First-principles data

According to revPBE+D3(BJ), GaB3P4 (P-43m) (remark: without LO-TO splitting) has a highest phonon wavenumber at q = 0 (without LO–TO splitting) of 737 1/cm.
According to HSE06@PBE, TaBiCa2O6 (No. 87) has a calculated minimum direct band gap of 3.616 eV.
At the LDA+U level, Pb3SnTi2O9 (Cm) (+1% uniaxial strain along [010]) (remark: doubtful: the cell may not be fully relaxed) shows a me* of 0.43 m₀.
According to GGA-PBE, AlMn2Nb (No. 225) (-0.5% (001) biaxial strain) has an atomic volume of 13 Å³/atom.
According to GGA-PBEsol, HgMg2SeTe2 (No. 119) (+3.6% (001) biaxial strain) (remark: without LO-TO splitting) has a highest phonon wavenumber at q = 0 (without LO–TO splitting) of 251 1/cm.
According to GGA-PBEsol, PtTi3Si4 (No. 6) has a length of lattice vector a of 4.924 Å, a b of 3.715 Å, a lattice constant c of 6.332 Å, a D_calc of 6.468 g/cc, a nearest-neighbor distance averaged over all atoms of 2.463 Å and a conventional unit cell angle β of 91.64 °.
According to PBE0@PBE, GaAl3O6 (R-3) has a calculated VBM–CBM gap of 7.0 eV. In the lab, GaAl3O6 (alloy, R-3c) shows a band gap of 7.88 eV (film, XPS energy-loss onset).
At the r²SCAN level, an ultrathin sheet of VMoS3Te (in-plane εxx = εyy = +2.4%) shows a net spin moment of 0.1 μ_B/atom.
According to AM05, Be (P63/mmc) (+1.6% biaxial strain in the (0001) plane) (remark: doubtful) has an elastic strain energy of 4.500 meV atom⁻¹.
At the LDA level, AgF (Pm-3m) (+1% biaxial strain in the (001) plane) (remark: doubtful) shows an electronic density of states near the Fermi level (within about 0.2 eV) of 0.148 states/eV per atom.
According to r²SCAN, PbCdLi2 (No. 216) has a formation energy per atom of -0.3 eV/atom.
According to PET-OMAD-S (machine-learned potential), TaBiBa2O6 (No. 87) (uniaxially strained by -1.2% along [001]) has a lowest zone-center optical phonon frequency (negative if imaginary) of -67.72 1/cm.
According to GGA-PBE, Mn2SrCaO6 (No. 123) (remark: not the ground state) has an atomic volume of 11 Å³/atom.
At the r²SCAN level, VGaCu2Se4 (No. 82) (lattice fixed to that of Cu2GaAlSe4) shows a net spin moment of 0.2 μ_B/atom.
At the r2SCAN+rVV10 level, SnSbF (No. 187) (under 8 GPa) shows an electronic density of states near the Fermi level (within about 0.2 eV) of 0.388 states/eV per atom and an average electron speed at the Fermi level of 8.125 10⁵ m/s.
According to CHGNet 0.3.0 (machine-learned potential), NbHf3O8 (No. 38) has an atomic volume of 11 Å³/atom.
According to GGA-PBEsol, Ni3Sn2Bi2 (C2/m) (+0.75% biaxial strain in the (001) plane) has an electronic density of states near the Fermi level (within about 0.2 eV) of 0.464 states/eV per atom, an elastic strain energy of 0.887 meV atom⁻¹ and an avg. in-plane stress (+ = tension) of 1.048 GPa.
At the LDA level, an ultrathin sheet of GaSbSe2Te (in-plane εxx = εyy = +3%) (remark: without LO-TO splitting) shows a highest phonon wavenumber at q = 0 (without LO–TO splitting) of 207 1/cm.
At the GGA-PBE level, GeSi11 (No. 115) shows an atomic volume of 21 Å³/atom.
According to PET-MAD-S 1.6 (machine-learned potential), Al7As2Sb5 (No. 160) has a Hill-averaged shear modulus GH of 30.33 GPa, a Hill Young's modulus EH of 76.78 GPa, a C11 of 98.38 GPa, a C12 of 34.98 GPa, a C13 of 28.19 GPa and a C33 of 112.3 GPa.
At the RPBE level, zinc-blende SiGe shows an atomic volume of 23 Å³/atom.
According to GGA-PBEsol, CdAgMg2 (No. 225) (uniaxially strained by +2% along [111]) has an electronic density of states near the Fermi level (within about 0.2 eV) of 0.278 states/eV per atom, an average electron speed at the Fermi level of 12.54 10⁵ m/s, an elastic strain energy of 2.396 meV atom⁻¹ and a uniaxial normal stress (compression negative) of 2.212 GPa.
According to GGA-PBE, RuSi (P63/mmc) (started as NiAs type) has an atomic volume of 14 Å³/atom.
At the HSE06+D3(BJ)-ATM level, AlZnScO4 (No. 160) (-1% (0001) biaxial strain) shows a calculated VBM–CBM gap of 5.1 eV.
According to GGA-PBE, SnGaNb6 (No. 200) (remark: doubtful: the k-mesh, or the interpolation on it, may be too coarse) has an electronic density of states near the Fermi level (within about 0.2 eV) of 1.572 states/eV per atom.
According to rev-vdW-DF2, PdSeS (Pca21) (+1.5% uniaxial strain along [010]) has a length of lattice vector a of 5.665 Å, a b of 7.496 Å, a lattice constant c of 5.764 Å, a D_calc of 5.901 g/cc, a nearest-neighbor distance averaged over all atoms of 2.301 Å and a minimum distance from Pd to its nearest neighbors of 2.355 Å.
According to MACE-MPA-0 (machine-learned potential), NbHfC2 (No. 187) has a lowest zone-center optical phonon frequency (negative if imaginary) of 57.96 1/cm.
According to PBE+U, K3DyV2O8 (P-3m1) has an atomic volume of 17 Å³/atom. Measurements on it find a volume of 16.38 Å³/atom (293 K, diffraction).
At the PET-OMat-S (machine-learned potential) level, CdSe (No. 225) shows an atomic volume of 24 Å³/atom. In experiments on CdSe (P63mc), the volume is 28.05 Å³/atom (diffraction).
According to r²SCAN, LaH2F (No. 191) (uniaxial [11-20] strain of -3%, laterally clamped) has a calculated VBM–CBM gap of 2.9 eV.
According to GFN1-xTB (tight binding), Ge7Si (No. 38) (+2.25% shear, axes [001] and [100]) has a lowest zone-center optical phonon frequency (negative if imaginary) of 48.83 1/cm.
According to r2SCANh, Ruddlesden-Popper TiSr2O4 has a calculated VBM–CBM gap of 3.3 eV. In the lab, it shows a band gap of 3.52 eV (powder, 295 K, diffuse reflectance).